formula & space group & system & functional & remark & result & experiment \\
\hline
TiNbSiGe & Pmmm & +2% uniaxial strain along [001] & PBEsol & - & density of states within about 0.2 eV of the Fermi level 0.570 states/eV per atom; energy relative to the unstrained cell 2.703 meV/atom; uniaxial stress, positive in tension 2.844 GPa & - \\
half-Heusler LiZnP & - & +0.5% uniaxial strain along [001] & HSE06@PBE & - & computed smallest direct gap 2.643 eV & - \\
VFeNiSi & I-4m2 & at 16 GPa & PBEsol & - & net magnetic moment 0.0 μB/atom & - \\
TiWN2 & R-3m & at 8 GPa & PBEsol & - & change in volume -2.199 % & - \\
TiSSe & - & 2D slab, on the lattice of MoSSe & PBEsol & - & density of states within about 0.2 eV of the Fermi level 0.377 states/eV per atom & - \\
CdZnTi2O6 & R3 & +1% biaxial strain in the (0001) plane, other dimensions held & PW91 & - & computed band gap 3.1 eV & - \\
tetradymite-type Sb2SeTe2 & R-3m & - & r2SCAN+rVV10 & - & volume 31 Å³/atom & volume = 30.32 Å³/atom (302 K, diffraction) \\
GaPSe4 & I-4 & -3.6% biaxial strain in the (001) plane & revPBE+D3(BJ) & doubtful: it relaxed to a cell whose proportions differ from the given one's by over 8% & volume 24 Å³/atom & - \\
GeO2 & P213 & - & PBEsol & - & density 3.584 g/cm³; mean distance to the nearest neighbour 1.754 Å; lattice constant a 7.292 Å; mean distance from the Ge site to its 4 nearest neighbours 1.762 Å & GeO2 (phase not stated): density = 4.25 g/cm³ \\
CsPt2S3 & R-3m & - & MACE-MPA-0 (machine-learned potential) & - & shear modulus (Hill average) 15.75 GPa; Young's modulus (Hill average) 40.96 GPa; elastic constant C11 76.61 GPa; elastic constant C12 23.73 GPa; elastic constant C13 17.59 GPa; elastic constant C33 46.77 GPa & - \\
Cd3ZnS4 & P3m1 & +2.4% biaxial strain in the (0001) plane & HSE06@PBE & - & computed smallest direct gap 2.377 eV & - \\
Ti2NbN3 & C2/m & +3.6% shear strain between [010] and [100] & PET-MAD-S 1.6 (machine-learned potential) & - & energy relative to the unstrained cell 5.236 meV/atom; shear stress 4.743 GPa & - \\
NaVSiO4 & Cmcm & - & PBE+U & - & volume 11 Å³/atom & - \\
Hg2ZnS2Se & P3m1 & -3% uniaxial strain along [1-100] & r2SCAN+rVV10 & - & energy relative to the unstrained cell 2.885 meV/atom; uniaxial stress, positive in tension -1.248 GPa & - \\
HgZnSe2 & R3m & - & PBE & - & density 6.495 g/cm³; mean distance to the nearest neighbour 2.561 Å; lattice constant a 4.234 Å; lattice constant c 41.89 Å; mean distance from the Se site to its 4 nearest neighbours 2.605 Å & - \\
Ga2Al4PAs5 & P3m1 & - & GFN1-xTB (tight binding) & - & shear modulus (Hill average) 30.62 GPa; Young's modulus (Hill average) 79.30 GPa; elastic constant C11 110.0 GPa; elastic constant C12 48.85 GPa; elastic constant C13 33.13 GPa; elastic constant C33 129.4 GPa & - \\
ScInGa2O6 & R3 & - & r2SCAN & - & mean electron effective mass 0.32 m_e & - \\
hexagonal diamond Si & - & - & r2SCANh & - & computed band gap 1.0 eV & band gap = 1.2 eV (4-layer polytype, optical transmission) \\
CuIn4GaS8 & F-43m & +1% biaxial strain in the (111) plane & LDA & - & density of states within about 0.4 eV of the Fermi level 0.071 states/eV per atom; energy relative to the unstrained cell 1.946 meV/atom; mean in-plane stress, positive in tension 1.500 GPa & - \\
In4GaAlP6 & Cm & - & PBEsol & - & formation energy -0.3 eV/atom & - \\
Nb5Mo3 & R32 & - & PET-OMat-S (machine-learned potential) & - & bulk modulus 199 GPa & - \\
InGaP2 & P-4m2 & on the lattice of InGaAs2 & revPBE+D3(BJ) & without LO-TO splitting & highest zone-center phonon frequency 297 cm-1 & unstrained InGaP2 (alloy, F-43m): highest zone-centre phonon = 372 cm⁻¹ (infrared transmission) \\
SnSiSSe3 & - & 2D slab, +2.4% biaxial strain in its plane & r2SCAN & doubtful & ionization energy 6.1 eV & - \\
In3GaP4 & Amm2 & - & PBEsol & - & hole mass (harmonic mean over directions) 0.141 m_e & - \\
K2SrC2O6 & R-3m & on the lattice of K2CaC2O6 & PBEsol & doubtful & hole mass (harmonic mean over directions) 2.326 m_e & - \\
Al3AsSb2 & Imm2 & +1.6% biaxial strain in the (001) plane & PET-OMat-S (machine-learned potential) & - & energy relative to the unstrained cell 3.723 meV/atom; mean in-plane stress, positive in tension 1.297 GPa & - \\
hexagonal InN & - & +1.5% shear strain between [11-20] and [0001] & r2SCAN+D3(BJ) & - & energy relative to the unstrained cell 0.548 meV/atom; shear stress 0.757 GPa & - \\
Cd2ZnSeTe2 & Imm2 & +2% biaxial strain in the (100) plane & LDA & - & energy relative to the unstrained cell 6.265 meV/atom; mean in-plane stress, positive in tension 1.697 GPa & - \\
TaNb2WP4 & R3m & - & PET-OMAD-S (machine-learned potential) & - & formation energy -0.4 eV/atom & - \\
2H-SiC & P63mc & - & LDA & - & formation energy -0.3 eV/atom & SiC (phase not stated): formation enthalpy = -65.3 kJ/mol, or -0.338 eV/atom (298 K) \\
YRu4Al8 & I4/mmm & on the lattice of YFe4Al8 & PBEsol & - & mean distance to the nearest neighbour 2.576 Å; mean distance from the Ru site to its 10 nearest neighbours 2.552 Å & - \\
Ag2PbP2O7 & P-1 & - & HSE06@PBE & - & computed band gap 3.7 eV & - \\